Computed values

ordered ZnS0.5Te0.5 [No. 122] by DFT-PBEsol -> average volume per atom 23.2 Å^3/atom
ordered Ga0.125Al0.875P0.25As0.75 [No. 6], (100)-plane biaxial strain: +2% by GFN1-xTB (tight binding) -> average volume per atom 22.2 Å^3/atom
NaMnO2 (sodium manganese(III) oxide) [No. 13], -0.75% uniaxial deformation along [001] by DFT-PBEsol -> average volume per atom 10.6 Å^3/atom [expt.: unstrained NaMnO2 (C2/m): volume = 10.70 Å³/atom (diffraction)]
CoAgCuAl5 [No. 156] by DFT-PBEsol -> average volume per atom 14.8 Å^3/atom